rhombohedral VW₆O₁₂ (R3, no. 146) was studied in DFT-r2SCAN, where its bulk modulus K equals 130 GPa. trigonal Hf₃MoAl₂ (P3̄m1, no. 164) was studied in DFT-r2SCAN, where its bulk modulus K equals 142 GPa. rhombohedral Cu₄MgTa₃O₁₂ (R3, no. 146) was studied in r²SCAN+U, where its bulk modulus K equals 192 GPa. Within r²SCAN+rVV10, monoclinic RbBiO₂ (C2/c, no. 15) is found to have a bulk modulus K of 32 GPa. monoclinic CoAlB₂O₆ (C2/c, no. 15) was studied in r²SCAN+U, where its bulk modulus K equals 281 GPa. Within r²SCAN+rVV10, PbSbTe (P3m1) is found to have a bulk modulus K of 35 GPa. Within DFT-r2SCAN, hexagonal Zr₂V₃Al (P6₃/mmc, no. 194) is found to have a bulk modulus K of 108 GPa. Within DFT-r2SCAN, Rb2KAg9Au6 (P6/mmm) is found to have a bulk modulus K of 66 GPa. orthorhombic W₁₂O₃₂N (Amm2, no. 38) was studied in DFT-r2SCAN, where its bulk modulus K equals 218 GPa. Within r²SCAN+rVV10, hexagonal GaTe (P63/mmc) is found to have a bulk modulus K of 26 GPa. Experiment gives GaTe (C2/m) a bulk modulus of 30 GPa (lattice constants under pressure). Li3ScTiV3Co5Ge5 (Imm2) was studied in r²SCAN+rVV10, where its bulk modulus K equals 162 GPa. Within DFT-r2SCAN, hexagonal Mg₂IrAg (P6₃/mmc, no. 194) is found to have a bulk modulus K of 80 GPa.